DFT results

tetragonal Hf2VMoGa2 in P-4m2, no. 115 by HSE06 → formation energy -0.43 eV/atom
tetragonal HgInAlTe4 in I-4, no. 82 by PBEsol (remark: doubtful) → mean electronic relative permittivity 10.85, long-wavelength refractive index (mean over directions) 3.293
NiAs-type MgO in P63/mmc by PET-MAD-S 1.6 (machine-learned potential) → volume 9.4 Å³/atom [measured: MgO (Fm-3m): volume 9.44 Å³/atom (diffraction)]
CdAlSbTe in R3m by r2SCAN → shear modulus (Hill average) 22.48 GPa, Young's modulus (Hill average) 58.27 GPa, elastic constant C11 80.30 GPa, elastic constant C12 31.10 GPa, elastic constant C13 28.33 GPa